compound; space group; system; functional; remark; result; measured
BiAgSrBa; F-43m; at p = 6 GPa; DFT (PBEsol); -; lowest zone-center optical phonon frequency (negative if imaginary) 68.78 cm^-1; -
Zn3BeTe4; P-43m; biaxially strained by +3% in the (001) plane; DFT (PBEsol); without LO-TO splitting; highest phonon wavenumber at q = 0 (without LO–TO splitting) 411 cm^-1; -
Mn4Al4Si3Ge; I4mm; -; DFT (PBEsol); -; "average DOS within approximately ±0.4 eV of the Fermi level 0.541 states/eV per atom; spin polarization near E_F -44.00 %; G_VRH 70.26 GPa; VRH Young's modulus 182.0 GPa; highest Gamma-point phonon wavenumber of the calculated cell 401.7 cm^-1; highest spin moment of any atom 1.585 μB"; -
CoTa2; I4/mcm; -; DFT (PBEsol); -; formation energy per atom -0.27 eV/atom; -
Zn4NiRh2; I4/mmm; -; DFT (r2SCAN); -; formation energy per atom -0.36 eV/atom; -
Cu3Al; I4/mmm; on the lattice of Co3Al; hybrid DFT (HSE06); -; "average DOS within approximately ±0.2 eV of the Fermi level 0.213 states/eV per atom; mean Fermi speed 14.71 10⁵ m/s"; -
Al3CuAs2Se2; P-4m2; -; DFT (PBEsol); -; bulk modulus K 73 GPa; -
Ni5Zr; Cmmm; [010] axis strained uniaxially by -0.8%; PET-OMAD-S (machine-learned potential); -; lowest zone-center optical phonon frequency (negative if imaginary) 135.7 cm^-1; -
In2ScS4Br; C2/m; in the unit cell of ScBi2S4Br; DFT (PBEsol); doubtful: it relaxed to a cell whose proportions differ from the given one's by over 8%; lowest zone-center optical phonon frequency (negative if imaginary) -119.9 cm^-1; -
MnP-type NiSi; -; biaxially strained by +1% in the (100) plane; MS-PBEl; -; V/N 12.0 Å3/atom; unstrained NiSi (Pnma): volume = 12.10 Å³/atom (diffraction)
InGa7Se6S2; P3m1; -1% uniaxial strain along [11-20]; r2SCAN+D3(BJ); -; theoretical bandgap 1.47 eV; -
WAlYSe6; P312; -; DFT (r2SCAN); -; "D_calc 5.782 g cm⁻³; ⟨d_NN⟩ 2.552 Å; unit-cell edge length a 6.538 Å; c 6.001 Å; mean distance d_avg of the 2 nearest atoms from the Se site 2.521 Å"; -
Hf5Te; C2/m; -; hybrid DFT (HSE06); -; V/N 22.4 Å3/atom; -
RhIrLa2; Fm-3m; -; HSEsol+SOC; doubtful; mean Fermi speed 4.490 10⁵ m/s; -
Au2GeTe3; Cmc21; -; DFT-LDA; doubtful: it includes the strain energy of another functional's geometry; formation energy per atom 0.03 eV/atom; -
Be2Pb2BiSb3; C2; -; DFT (PBEsol); -; formation energy per atom 0.18 eV/atom; -